Ca1 Fe1 O6 Si2 (No. 15) by PBEsol, at 300 K with vibrations, on the crystal relaxed again in that → average volume per atom 11.2 Å³/atom [lab value: volume 11.25 Å³/atom (diffraction)]
alpha-InCl by MACE-MPA-0 (a learned potential that was trained on PBE), at its own relaxed structure and not DFT's → average volume per atom 32.0 Å³/atom [lab value: volume 29.56 Å³/atom (diffraction)]
B1 NaF by r2SCAN-L → average volume per atom 12.1 Å³/atom [lab value: volume 12.49 Å³/atom (341 K, diffraction)]
alpha-Na2B4O7 by MS2 → average volume per atom 11.2 Å³/atom [lab value: volume 11.34 Å³/atom (298 K, diffraction)]
1T-ZrSe2 by PBE+D3 → average volume per atom 24.3 Å³/atom
C14 TiCr2 (P63/mmc) by BEEF-vdW → average volume per atom 13.5 Å³/atom [lab value: volume 14.05 Å³/atom (diffraction)]
In1 Nd4 S9 Sb1 (No. 96) by PBE → average volume per atom 24.6 Å³/atom [lab value: volume 23.53 Å³/atom (293 K, diffraction)]
rock-salt PrAs by PBEsol → average volume per atom 27.1 Å³/atom [lab value: volume 26.96 Å³/atom (diffraction)]
Au1 Hf1 (No. 129) by PBE → average volume per atom 19.7 Å³/atom
Cl2 Nb1 S2 (No. 12) by r2SCAN+D4 → average volume per atom 22.0 Å³/atom [lab value: volume 21.90 Å³/atom (diffraction)]
cubic Laves phase YIr2 by r2SCAN0 → average volume per atom 17.5 Å³/atom [lab value: volume 17.58 Å³/atom (diffraction)]
Au1 I3 Rb1 (No. 12) by BEEF-vdW → average volume per atom 46.1 Å³/atom [lab value: volume 40.85 Å³/atom (295 K, diffraction)]